Nb2SeF14 (P21/c): calculated and measured properties

Volume. Calculations give 15.4 Å³/atom with r²SCAN+rVV10. Measurements give 16.63 Å³/atom (diffraction).